1. AuCu3-type YTl3 in Pm-3m, neutral Y-on-Tl antisite, 32-atom cell: PBEsol D(E) averaged from about 0.4 eV below to about 0.4 eV above E_F 0.508 states/eV per atom
2. hexagonal WMo2VS8 in P-6m2, no. 187, neutral S monovacancy (site 4 of 4), 36-atom cell, from the pure elements: PBEsol (remark: doubtful: it includes the strain energy of another functional's geometry) E_f 1.59 eV
3. NaGdSe2 in R-3m: r2SCAN magnetic moment 1.75 μB/atom
4. pyrochlore-type indium disilicate: PBEsol bulk modulus B_0 248 GPa
5. tetragonal Rb2VF2Br4 in I4/mmm, no. 139: MACE-MPA-0 (machine-learned potential) wavenumber of the lowest-lying optical phonon at the Brillouin zone centre (negative if imaginary) -25.96 1/cm
6. tetragonal Zr3PdZn2 in P4/mmm, no. 123: PBEsol D(E) averaged from about 0.4 eV below to about 0.4 eV above E_F 0.769 states/eV per atom
7. tetragonal Y3CuZn2 in P4/mmm, no. 123, (110)-oriented surface, 9.8 Å film: HSE12 workfunction 3.41 eV
8. inverse Heusler Mn2CoGe, substitutional Mg on the Mn site (next to 4 Ge and 4 Mn), 6.25% Mg: r2SCAN D(E) averaged from about 0.4 eV below to about 0.4 eV above E_F 0.507 states/eV per atom, spin polarization around the Fermi energy -26.66 %, net spin magnetic moment per cell 66.48 Bohr magnetons, maximum local spin moment 3.804 Bohr magnetons
9. IrSiTe in P21/c: PET-OMat-S (machine-learned potential) volume 19.7 Å3/atom
10. tetragonal Y2Ir5P2 in P4/mmm, no. 123: PBEsol D(E) averaged from about 0.4 eV below to about 0.4 eV above E_F 0.362 states/eV per atom
11. K2PbSnAs2 in P3m1, (11-20) surface, 10.5 Å film: HSE06 average nearest-neighbor distance 2.881 Å, geometric slab thickness excluding atomic radii 9.288 Å, smallest interatomic separation 2.545 Å
12. moissanite-6H (silicon carbide), substitutional Re on the Si site (site 2 of 3), 1 in 24: optB88-vdW computed maximum gap around the Fermi energy 1.278 eV, computed energy separation between the highest filled and lowest empty states 0.000 eV [measured: undoped SiC (6H, P63mc): band gap 3.0 eV (UV-Vis-NIR transmission)]
13. trigonal RbLiGeF6 in P312, no. 149, (11-20)-oriented surface, 10.4 Å film: LDA ionization potential (IP) 6.93 eV
14. trigonal NiCu2 in P-3m1, no. 164, (10-11)-oriented surface, 10.2 Å film: PBEsol D(E) averaged from about 0.2 eV below to about 0.2 eV above E_F 0.692 states/eV per atom
15. rhombohedral InGa3PAs3 in R3m, no. 160, (11-20)-oriented surface, 8.1 Å film: HSE06 computed band-gap energy 1.74 eV
16. La2CuSn6 in Amm2: r2SCAN+SOC (remark: doubtful) D(E) averaged from about 0.2 eV below to about 0.2 eV above E_F 0.213 states/eV per atom
17. orthorhombic Zr4CN2O in Cmmm, no. 65: r2SCAN volume 12.4 Å3/atom
18. LuYO4 in Cm, (010) surface, 3.6 Å film: HSEsol+SOC electron affinity χ 1.64 eV
19. rhombohedral In3AlP4 in R-3m, no. 166, (11-20)-oriented surface, 9.5 Å film: PBEsol D(E) averaged from about 0.2 eV below to about 0.2 eV above E_F 0.320 states/eV per atom
20. Sr2ZrTiO6 in C2/m, Ag substituting for Sr, 1 in 6: r2SCAN+D3(BJ) substitution energy 7.87 eV
21. orthorhombic BaCu2P4 in Fddd, no. 70, substitutional As on the P site, 1 in 24: r2SCAN unit-cell parameter a 5.452 Å, cell parameter along the b axis 10.22 Å, unit-cell parameter c 19.00 Å, doped-site bond distance d_avg, averaged over the 4 nearest neighbours 2.411 Å, change in cell volume per atom 0.736 %
22. monoclinic Ag6Al in C2/m, no. 12, (001)-oriented surface, 6.3 Å film: vdW-DF2 D(E) averaged from about 0.2 eV below to about 0.2 eV above E_F 0.279 states/eV per atom
23. V3W in Fm-3m, (110) surface, 6.4 Å film: HISS (remark: doubtful: it includes the strain energy of another functional's geometry) surface energy per unit area 3.15 J/m2
24. monoclinic Ca2AlNbO6 in P21/c, no. 14, (010)-oriented surface, 8.1 Å film: HSE06 ionization potential (IP) 6.85 eV
25. orthorhombic CdGaNO in Pca21, no. 29, (110)-oriented surface, 8.9 Å film: HSE06 ionization potential (IP) 5.89 eV
26. hexagonal CoNi2InSb in P-6m2, no. 187: optB88-vdW volume 16.1 Å3/atom
27. trigonal V4In2CN in P-3m1, no. 164: SOGGA D(E) averaged from about 0.4 eV below to about 0.4 eV above E_F 0.781 states/eV per atom
28. trigonal Hg3Zn3S2Se4 in P3m1, no. 156, neutral Hg-on-Zn antisite (site 3 of 3), 48-atom cell, from the pure elements: r2SCAN+D3(BJ)-ATM E_f 1.29 eV
29. tetragonal Cs2TaCl4I2 in I4/mmm, no. 139: HSE06 volume 37.4 Å3/atom
30. cubic Fe7InCN in F-43m, no. 216: PBEsol enthalpy of formation -0.03 eV atom⁻¹
31. orthorhombic WAlO4 in Cmmm, no. 65: MS-PBEl D(E) averaged from about 0.4 eV below to about 0.4 eV above E_F 0.188 states/eV per atom
32. tetragonal Y2ZnAl in P4/mmm, no. 123, (110)-oriented surface, 5.0 Å film: HSE12+SOC computed band-gap energy 0.00 eV